According to GFN1-xTB (tight binding), face-centered cubic iridium (-0.75% (111) biaxial strain) has a V/N of 15.1 Å³/atom. In experiments on unstrained Ir (Fm-3m), the volume is 14.15 Å³/atom (diffraction).